First-principles data

formula  symmetry  system  functional  volume [Å³/atom]  measured
delta3-molybdenum mononitride  -  biaxially strained by -0.75% in the (0001) plane  PET-OMat-S (machine-learned potential)  10.0  unstrained MoN (P63mc): volume 10.01 Å³/atom (diffraction)
CdHgSe2  R3m  -  Stillinger-Weber (force field)  27.9  -